crystal, symmetry, system, theory, remark, result, experiment
Zr2Nb4C3N3, P3m1, on the lattice of Ta2Nb4C3N3, DFT-PBEsol, -, electronic DOS in a window of about ±0.4 eV centered on the Fermi energy 0.301 states/eV per atom, -
niobium(IV) selenide, -, "atomically thin sheet, +0.5% uniaxial strain in its plane, at right angles to a shortest lattice vector", optB88-vdW, -, lowest zone-center optical phonon frequency (negative if imaginary) 122.3 cm⁻¹, -
H2CdO2, P-3m1, -1.6% biaxial strain in the (0001) plane, PET-OMAD-S+D3(BJ) (machine-learned potential), without LO-TO splitting, ω_max(Γ) 3637 cm⁻¹, "unstrained H2CdO2 (P-3m1): highest zone-centre phonon = 3607 cm⁻¹ (powder, infrared absorption)"
VWS2Se2, P3m1, on the lattice of TaWS2Se2, PBE+D3(BJ), -, average nearest-neighbor distance 2.438 Å; mean distance d_avg of the 6 nearest atoms from the V site 2.434 Å, -
MgGePb2N4, C2, -, DFT-PBEsol, -, mean atomic volume 15.2 Å³ per atom, -
Sr2AlBiO6, P4/mmm, -, DFT-r2SCAN, -, calculated energy band gap 0.00 eV, -
InAlSb2, R3m, at 0.5 GPa, HSE06@PBE, -, calculated energy band gap 0.86 eV, -
Pb6S5Se, P-3m1, -, MACE-MPA-0 (machine-learned potential), -, G_H 24.32 GPa; E_VRH 62.53 GPa; elastic stiffness constant C11 79.30 GPa; elastic stiffness constant C12 28.32 GPa; elastic stiffness constant C13 38.32 GPa; elastic stiffness constant C33 69.59 GPa, -
Ca2TaTiO6, Fm-3m, -, MACE-MPA-0 (machine-learned potential), -, longitudinal sound velocity v_l (polycrystalline) 7.213 km/s; transverse sound velocity v_t of the polycrystalline aggregate 3.744 km/s; elastic-constant Debye temperature T_D 538.4 K, -
WMo3S2Se6, P3m1, -, DFT (LDA), -, calculated lowest direct bandgap 0.663 eV, -
Li2MnTa2O7, Cmcm, -, PBE+U, -, largest single-site spin moment (m_max) 4.630 μ_B, -
nickel, Fm-3m, -, DFT-r2SCAN, -, net spin moment 0.74 μ_B/atom, saturation moment per atom = 0.62 μB (0 K)